Simulation summary

At the r2SCAN+rVV10 level, lithium indium selenide (LiInSe2) in Pna21 shows a modulus of rigidity (G) of 14 GPa and a modulus of elasticity of 38 GPa. At the r2SCAN+U level, Cu2SiO4 in P42/nnm shows a maximum local magnetic moment of 0.69 Bohr magnetons, a magnetization of 0.00 T and an energy of the lowest non-ferromagnetic order relative to the ferromagnetic state of -16 meV per magnetic atom. According to r²SCAN, Ba3SrCu2Se4 in I-42m has a maximum local magnetic moment of 0.05 Bohr magnetons, a magnetization of 0.01 T and an abs(P(EF)) of 74 %. According to r²SCAN, ZrTiCr2Ge2 in P4/nmm has a maximum local magnetic moment of 2.97 Bohr magnetons, a magnetization of 0.00 T, an abs(P(EF)) of 0.00 % and an energy of the lowest non-ferromagnetic order relative to the ferromagnetic state of -378 meV per magnetic atom. At the r2SCAN+DMFT at 600 K with a fixed double counting level, Pd5Se8 in F-43m shows a spectral weight on magnetic ions normalised to the total at the poorer edge of the DMFT energy gap, assigned 0 if there is no gap or a broad band sets it of 0.00 %. At the r²SCAN level, CsK2Mg4Ga4(NO)F24·H2O in P1 shows a ρ of 3.32 g/cm^3 and a cohesive energy of the solid of 4.34 eV per atom. At the r²SCAN level, Mn2Co2C in P4/mmm shows a total magnetic moment per atom of 1.90 μB per atom. According to r²SCAN, NaMgIrH6 in F-43m has a volume of 8.8 Å3/atom. At the r²SCAN level, PaNiAg4 in Cmcm shows a ρ of 11.06 g/cm^3, an energy relative to competing phases of 34 meV per atom, a cohesive energy of the solid of 3.83 eV per atom and a density of states at the Fermi level of 0.49 per eV per atom. According to r²SCAN, Mg3MnScN4 in P21/c has a total magnetic moment per atom of 0.00 μB per atom. According to r²SCAN, BaCoN in P63/mmc (remark: the magnetic order is undecided) has a maximum local magnetic moment of 1.73 Bohr magnetons, a magnetization of 0.37 T, an abs(P(EF)) of 66 % and an energy of the lowest non-ferromagnetic order relative to the ferromagnetic state of 2.5 meV per magnetic atom. According to r2SCAN+rVV10, TaO2(NO3) in P-1 has a volume of 12.5 Å3/atom. According to r²SCAN, Ti2SiO6 in P-31m has a bulk modulus K of 275 GPa. According to r2SCAN+rVV10, VAs in P63/mmc has a bulk modulus K of 113 GPa. According to r²SCAN, CoPd8Se8 in P-4 (remark: the magnetic order is undecided) has a total magnetic moment per atom of 0.00 μB per atom. At the r2SCAN+rVV10 level, Hg2GeBi4 in P21/m shows a formation energy per atom of 0.05 eV per atom. According to r2SCAN+U+rVV10, CuFeRh2O5 in P63/mmc (remark: the magnetic order is undecided) has a total magnetic moment per atom of 0.00 μB per atom. At the r²SCAN level, SrRu2O6 in P-31m shows a formation energy per atom of -1.67 eV per atom. According to r²SCAN, the Fe3Co4 (11-2) surface in C2/m has an E_vac − EF of 4.87 eV. According to r²SCAN, BaAgZnO3 in Cmcm has a volume of 14.9 Å3/atom. According to r2SCAN+U+rVV10, Fe2(SO4)2(OH)2·7H2O in P1 has a maximum local magnetic moment of 4.05 Bohr magnetons, a magnetization of 0.00 T and an energy of the lowest non-ferromagnetic order relative to the ferromagnetic state of -58 meV per magnetic atom. At the r²SCAN level, CuGe12Si16P3 in P1 shows a total magnetic moment per atom of 0.00 μB per atom. At the r2SCAN+rVV10 level, Hg2CdI4 in I-42m shows a total magnetic moment per atom of 0.00 μB per atom. According to r2SCAN+U, LuMnF6 in I4/mmm has a maximum local magnetic moment of 3.31 Bohr magnetons, a magnetization of 0.00 T and an energy of the lowest non-ferromagnetic order relative to the ferromagnetic state of -1 meV per magnetic atom. According to PBEsol+DMFT at 600 K with a fixed double counting, paramagnetic, Sc3Co3Ge2As in P-62m (double counting: fixed, kelvin: 600) has an Eg (DMFT, paramagnetic) of 0.0 eV, a DMFT mass enhancement 1/Z of 1.90, a linear specific-heat coefficient γ (DMFT, per f.u.) of 34.4 mJ/(mol K²), a largest long-lived local moment along one axis in paramagnetic DMFT of 0.60 Bohr magnetons and a largest equal-time local moment along one axis in DMFT of 1.53 Bohr magnetons. According to r²SCAN, ZrIrSb in F-43m has a theoretical bandgap energy of 1.67 eV. Measurements on it find an optical gap of 1.9 eV (diffuse reflectance). At the r²SCAN level, ScMgNi5 in P3m1 (remark: the magnetic order is undecided) shows a total magnetic moment per atom of 0.11 μB per atom. At the r²SCAN level, GaTa3N6 in Ia-3 shows a total magnetic moment per atom of 0.00 μB per atom. At the r²SCAN level, ZrCrGe in Pnma shows a formation energy per atom of -0.58 eV per atom. At the r2SCAN+DMFT at 600 K with a fixed double counting level, Ti7Mn8Sn5 in P4/m shows a spectral weight on magnetic ions normalised to the total at the poorer edge of the DMFT energy gap, assigned 0 if there is no gap or a broad band sets it of 0.00 %. At the r2SCAN+U+rVV10 level, GeW2O7 in P21 shows a maximum local magnetic moment of 0.38 Bohr magnetons, a magnetization of 0.00 T and an energy of the lowest non-ferromagnetic order relative to the ferromagnetic state of -13 meV per magnetic atom. At the r²SCAN level, BaYCu2O5 in P4/mmm shows a maximum local magnetic moment of 0.64 Bohr magnetons, a magnetization of 0.00 T, an abs(P(EF)) of 0.00 % and an energy of the lowest non-ferromagnetic order relative to the ferromagnetic state of -51 meV per magnetic atom.